Calculated properties

Experiment gives Nd3Te4 (I-43d) a volume of 29.95 Å³/atom (diffraction).
Q: What does vdW-DF3-opt2 give for Th3P4-type Nd3Te4?
A: The V/N is 30.2 Å3/atom.

Experiment gives LiBaB9O15 (R-3c) a volume of 11.43 Å³/atom (diffraction).
Q: What does r²SCAN+rVV10 give for LiBaB9O15 (R-3c, rhombohedral)?
A: The V/N is 11.3 Å3/atom.